Simulation summary

Formula & Symmetry & Theory & Result & measured \\
\hline
Hf2TiVN2 & Pm & SevenNet-l3i5 (machine-learned potential) & E$_f$ -1.14 eV/atom & - \\
antiperovskite Mg$_3$NSb & - & WC & computed E$_g$^dir 0.994 eV & Mg3NSb (Pm-3m): smallest direct gap = 1.3 eV (film, 295 K, optical absorption onset) \\